Computed values

crystal	space group	case	functional	result	measured
BeCN2	I-4m2	phosphorus in an interstitial position	the study of a defect (r2SCAN, against HSE06's band edges)	defect formation energy at mid-gap under the most favorable growth conditions 7.98 eV; formation energy of the interstitial with the Fermi level at midgap, referenced to the pure element 5.18 eV	-
In2TeSe2	I41md	neutral indium vacancy, In-rich	r2SCAN+rVV10	ΔEf 3.14 eV	-
beta-molybdenum trioxide	-	-	r2SCAN+U	shear modulus 37 GPa; Young modulus 84 GPa	-
Ba2SiTe4	P21/m	(10-1) face	r2SCAN+rVV10	specific surface energy 0.30 J m⁻²	-
K3LaP2O8	P21/m	-	r2SCAN+rVV10	net magnetization 0.00 μB per atom	-
NbPd2	Immm	(110) surface	r2SCAN meta-GGA	workfunction 4.68 eV	-
Ti4ZnAl11	P4/mmm	(112) surface	r2SCAN meta-GGA	workfunction 4.24 eV	-
SnPb3Te4	R-3m	-	HSE06 hybrid DFT	computed Eg (direct) 0.90 eV; computed band gap with SOC 0.13 eV	-
Pd7MgAs2	I4/mmm	-	r2SCAN meta-GGA	computed band gap 0.00 eV	-
SrZrB2O6	R-3	neutral boron vacancy	r2SCAN meta-GGA	change in net spin moment caused by a single vacancy 1 μB	-
Ti16CaSr7Ba8O48	I4mm	-	r2SCANh	computed band gap with SOC 3.12 eV; density ρ 5.52 g/cm3; E_hull (compound itself excluded from the hull) 15 meV atom⁻¹	-
Mo2TeSe3	P3m1	start: r²SCAN	G0W0 from r2SCAN	smallest vertical quasi-particle gap at the G₀W₀ level with an r²SCAN reference 1.26 eV; r2SCAN-based G0W0 direct–fundamental gap difference 0.22 eV	Mo2TeSe3 (alloy, P63/mmc): optical gap 1.42 eV (1 layer, photoluminescence peak)